Calculated properties

InAlS2 (Ima2), (010) surface, 18.0 Å film by HISS => calculated direct gap Eg,dir 2.155 eV
MgPb4S2Se3 (R3m), (11-20) surface, 8.3 Å film by HISS+SOC (remark: doubtful: the cells may differ in a second way, such as a distortion that only some of them made, so their differences needn't come from the stated change) => calculated direct gap Eg,dir 1.969 eV
AgCd₂GaSe₄ (Cm), (010) surface plane, film 6.3 angstroms in thickness by r2SCAN+D4 => calculated direct gap Eg,dir 1.678 eV; vs measured: bulk AgCd2GaSe4 (Pmn21): band gap = 1.7 eV (293 K, optical absorption edge)
alpha-ZrI2 (P21/m), sheet, 4 layers by HSE06+D3 => calculated direct gap Eg,dir 0.798 eV; vs measured: bulk ZrI2 (α (β-MoTe2 type), P21/m): band gap = 0.1 eV (approximate, electrical)
ordered Ge₀.₂₅Si₀.₇₅ (Pmmn), (001) surface plane, 16.4 Å slab, dangling bonds saturated with H by DFT-HSE06 => calculated direct gap Eg,dir 1.467 eV
Sr₂P₂O₇ (strontium diphosphate) (C2/m), (110) surface plane, film 11.4 angstroms in thickness by DFT-HSE06 => calculated direct gap Eg,dir 5.648 eV
ordered GaTe₀.₅Se₀.₅ (C2/m), nanosheet, layer count 2 by HSE06+D3(BJ) => calculated direct gap Eg,dir 1.915 eV, hole conductivity effective mass (directional harmonic mean) 2.050 mₑ; vs measured: GaTe0.5Se0.5 (alloy, monoclinic, C2/m): band gap = 1.8 eV (nanostructure, photoluminescence)
Cd₄ZnS₄Se (R3m), (11-20) surface plane, film 8.2 angstroms in thickness by DFT-HSE06 => calculated direct gap Eg,dir 2.653 eV
LaCN₂F (Cmcm) by DFT-HSE06 => calculated direct gap Eg,dir 3.974 eV
LiSnBr3 (R3c), (11-20) surface, 14.4 Å film by DFT-HSE06 => calculated direct gap Eg,dir 3.590 eV
Hg4ZnS5 (I-4m2) by DFT-HSE06 => calculated direct gap Eg,dir 0.820 eV
Cd4ZnS3Se2 (Cm), (010) surface, 8.2 Å film by DFT-HSE06 => calculated direct gap Eg,dir 2.579 eV
RaO, (11-20) film, about 12 Å thick, with Sr for the outermost Ra by DFT-r2SCAN => calculated direct gap Eg,dir 1.956 eV
Zr2PdSe6 (C2/m), (100) surface, 9.9 Å film by DFT-HSE06 => calculated direct gap Eg,dir 0.163 eV
Sr₂PtH₆ (Cmce) by DFT-HSE06 => calculated direct gap Eg,dir 2.211 eV
BaAg2HfSe4 (I222), (001) surface, 8.5 Å film by DFT-r2SCAN => calculated direct gap Eg,dir 1.903 eV
Sc₅SbSe₅, slab model of the (100) surface, film thickness ~12 Å, plane indexed on the ordered lattice, Bi replacing the outermost Sc atoms by vdW-DF2 => calculated direct gap Eg,dir 0.470 eV
Yb₂OS₂ (P2₁/c), (010) surface plane, film 13.4 angstroms in thickness by DFT-HSE06 (remark: 4f levels left out) => calculated direct gap Eg,dir 3.472 eV
HfZrSnS₆ (R3) by HSE12 => calculated direct gap Eg,dir 2.242 eV
Cd₅S₂SeTe₂ (Cm), (010) surface plane, film 4.3 angstroms in thickness by DFT-HSE06 => calculated direct gap Eg,dir 2.872 eV
Mg₃S₂Se (Immm), (100) surface plane, film 5.6 angstroms in thickness by GW (G0W0@PBEsol) => calculated direct gap Eg,dir 2.127 eV
Ca₂Pb (dicalcium plumbide) (Pnma), (100) surface plane, film 7.4 angstroms in thickness by DFT-HSE06 => calculated direct gap Eg,dir 0.481 eV; vs measured: bulk Ca2Pb (Pnma): band gap = 0.46 eV (temperature dependence of resistivity)
antifluorite Rb2O (Fm-3m) by DFT-HSE06 => calculated direct gap Eg,dir 3.296 eV
ordered HgSe₀.₅Te₀.₅ (I-42d), (110) surface plane, film 4.5 angstroms in thickness by HSEsol => calculated direct gap Eg,dir 1.875 eV